Simulation summary

As measured, Zr2Ga (I4/mcm) has a volume of 20.39 Å³/atom (diffraction).
Q: What does DFT (r2SCAN) give for Zr2Ga (I4/mcm)?
A: The mean atomic volume is 20.3 Å³/atom.

Task: estimate the SCAN result for zinc-blende BeSe (F-43m).
Answer: mean atomic volume 17.1 Å³/atom

In experiments on FeTe2 (Pnnm), the volume is 21.44 Å³/atom (diffraction).
Q: What does DFT-PBEsol give for marcasite FeTe2 (Pnnm)?
A: The mean atomic volume is 20.4 Å³/atom.

Task: estimate the DFT-PBEsol result for naquite (iron monosilicide) (under 12 GPa).
Answer: mean atomic volume 10.2 Å³/atom